Calculations on ordered Mg0.2Zn0.8S0.2Se0.8 (I-4m2) (+2% [001] uniaxial strain, lateral dimensions fixed) with HSE06 (remark: without LO-TO splitting) yield a top optical phonon of 340 cm-1. With r2SCAN, we obtain for NiV4 (C2/m) (+3% (001) biaxial strain, out-of-plane dimension fixed) (remark: without LO-TO splitting) a top optical phonon of 274 cm-1. Calculations on NbPtSe8Sn2 (P2/m) (in the NbSn2PtS8 lattice) with r²SCAN+D3(BJ) (remark: without LO-TO splitting) yield a top optical phonon of 254 cm-1. Experiment gives unstrained ZnO (P63mc) a highest zone-centre phonon of 551.7 cm⁻¹ (single crystal, 10 K, inelastic neutron scattering). Calculations on wurtzite ZnO (P63mc) (+3% shear strain between [1-100] and [11-20]) with r2SCAN (remark: without LO-TO splitting) yield a top optical phonon of 544 cm-1.